DFT results

| formula | symmetry | system | functional | theoretical direct gap E_g,dir [eV] | measured |
|---|---|---|---|---|---|
| tetragonal MgZn2O3 | No. 139 | (001) plane strained biaxially by +1.6%, remaining dimensions unchanged | r2SCAN meta-GGA | 3.176 | MgZn2O3 (alloy, P63mc): band gap = 3.99 eV (film, optical transmission) |
| rhombohedral CsIrTe2 | No. 166 | - | HSE06 hybrid DFT | 1.605 | - |